First-principles data

We ran DFT-r2SCAN on Ba2 In1 O6 W1 (space group Fm-3m) (fixed Ba2WAlO6 cell) and found that its density of states within about 0.2 eV of the Fermi level is 0.714 states/eV per atom, its shear modulus (Hill average) is 106.4 GPa, its Young's modulus (Hill average) is 283.8 GPa, its elastic constant C11 is 473.8 GPa, its elastic constant C12 is 189.8 GPa and its elastic constant C44 is 87.62 GPa.
When Cd1 Hg1 Mg1 S3 (space group C2221) is calculated with DFT-PBEsol, the theoretical band gap is 1.06 eV.
When Cu2 W1 Zn1 (space group P4/mmm) is calculated with DFT-r2SCAN, the formation energy is 0.13 eV per atom.
We ran DFT-PBEsol on Mg3 Se4 Te2 Zn3 (space group P3m1) and found that its volume is 26.2 Å³ per atom.
When Bi3 Cl1 O4 (space group P4/mmm) (fixed Bi3O4Br cell) is calculated with DFT-PBEsol, the bulk modulus is 57 GPa.
When C4H3N3 (space group Pc) is calculated with rVV10, the formation energy is 0.01 eV per atom.
When Ba2TlPCl2 (space group P-6m2) (-2.25% uniaxial strain along [1-100]) is calculated with DFT-r2SCAN (remark: without LO-TO splitting), the highest zone-center phonon is 253 cm⁻¹.
We ran DFT-r2SCAN on SnC (tin carbide) (space group P3m1) and found that its formation energy is 0.69 eV per atom.
We ran DFT (LDA) on Al2 In1 N4 Sc1 (space group P3m1) (remark: doubtful: it includes the strain energy of another functional's geometry) and found that its formation energy is -1.34 eV per atom.
We ran DFT-PBEsol on Er2TeS (space group R-3m) (remark: doubtful) and found that its formation energy is -1.92 eV per atom.
When Cr2 Ni1 Zn1 (space group P4/mmm) is calculated with DFT-PBEsol, the magnetic moment is 0.00 μB per atom.
We ran DFT-r2SCAN on Al2 Au5 Ca2 (space group P4/mmm) ((100)-plane biaxial strain: +1%, cell clamped out of plane) and found that its mean distance to the nearest neighbour is 2.730 Å, its shortest distance from Au to its first shell of neighbours is 2.531 Å and its longest distance from Au to its first shell of neighbours is 3.273 Å.
We ran rVV10 on C7H7NO3Se (space group P-1) and found that its lowest optical phonon at the zone centre (negative if imaginary) is 49.98 cm⁻¹.
When CO2 (carbon dioxide) (space group P42/mnm) (under an applied pressure of 8 GPa) is calculated with rev-vdW-DF2, the volume is 10.3 Å³ per atom. Experiment gives CO2 (Pa-3) at ambient pressure a volume of 14.82 Å³/atom (150 K, diffraction).
When Al1 Ga1 In6 N8 (space group P3m1) is calculated with PET-OMat-S (machine-learned potential), the formation energy is -0.20 eV per atom.
When WAg (space group Pm-3m) (at 12 GPa) is calculated with EAM (force field), the volume is 15.8 Å³ per atom.
We ran DFT-PBEsol on double perovskite Sr2CrNbO6 (alternating spin-up and spin-down (001) planes) and found that its volume is 12.0 Å³ per atom.
We ran DFT-r2SCAN on Zr2InN (space group P63/mmc) (+1% uniaxial strain along [0001], other dimensions held) and found that its density of states within about 0.2 eV of the Fermi level is 0.407 states/eV per atom, its energy relative to the unstrained cell is 1.285 meV/atom and its uniaxial stress, positive in tension is 2.283 GPa.
We ran DFT-PBEsol on Cd2 Ti1 Zn1 (space group P4/mmm) and found that its density is 8.022 g/cm³, its mean distance to the nearest neighbour is 2.881 Å, its lattice constant a is 4.074 Å, its lattice constant c is 4.216 Å and its mean distance from the Cd site to its 12 nearest neighbours is 2.915 Å.
We ran DFT-PBEsol on B1 Fe2 Ni1 (space group Pnma) and found that its magnetic moment is 0.96 μB per atom.
We ran PBEsol+DMFT on Ir3NiGa2 (space group P-3m1) and found that its largest lasting moment of a d shell in the paramagnet is 0.335 μB, its largest instantaneous moment of a d shell is 1.062 μB and its mass enhancement of the quasiparticles is 1.424.
We ran DFT-PBEsol on ordered ZrGa0.75Al0.25 (space group Pmm2) and found that its volume is 19.0 Å³ per atom.
When Ta4Mo3 (space group P6/mmm) is calculated with DFT-PBEsol, the density of states within about 0.2 eV of the Fermi level is 0.916 states/eV per atom, the shear modulus (Hill average) is 62.56 GPa, the Young's modulus (Hill average) is 172.2 GPa, the elastic constant C11 is 342.9 GPa, the elastic constant C12 is 214.8 GPa and the elastic constant C13 is 148.5 GPa.
When Ag6 Al1 Co1 (space group P4/mmm) is calculated with DFT-r2SCAN (remark: not the ground state), the density is 9.271 g/cm³, the mean distance to the nearest neighbour is 2.825 Å, the lattice constant a is 4.103 Å, the lattice constant c is 7.800 Å and the mean distance from the Ag site to its 12 nearest neighbours is 2.854 Å.
When Cu2 Ga2 Sn1 (space group P-3m1) is calculated with HSE12, the theoretical band gap is 0.00 eV.
We ran DFT-PBEsol on Br1 P1 Pb1 Sr1 (space group R3m) and found that its formation energy is -1.15 eV per atom.
We ran evGW0@r2SCAN on Ca1 I4 In2 (space group C2/m) and found that its theoretical smallest direct gap is 3.817 eV.
We ran DFT-r2SCAN on scheelite-type calcium molybdate ([110]–[001] shear strain: +6.75%) (remark: doubtful) and found that its hole mass (harmonic mean over directions) is 2.191 m_e.
When Al4 Ce2 Ga1 Si1 (space group Amm2) is calculated with DFT-PBEsol, the density of states within about 0.2 eV of the Fermi level is 1.419 states/eV per atom, the shear modulus (Hill average) is 51.61 GPa, the Young's modulus (Hill average) is 127.8 GPa, the Poisson's ratio (Hill average) is 0.238, the longitudinal speed of sound in a polycrystal is 5.361 km/s and the transverse speed of sound in a polycrystal is 3.143 km/s.
We ran DFT-HSE06 on Cd3 Se1 Te3 Zn1 (space group Amm2) and found that its formation energy is -0.63 eV per atom.
When As1 Na2 P1 Zn2 (space group P-4m2) is calculated with AM05+SOC, the theoretical band gap is 0.24 eV.
When Cr1 Fe2 Ru1 (space group P4/mmm) (uniaxial [110] strain of +0.8%) is calculated with BEEF-vdW (remark: doubtful), the theoretical band gap is 0.00 eV.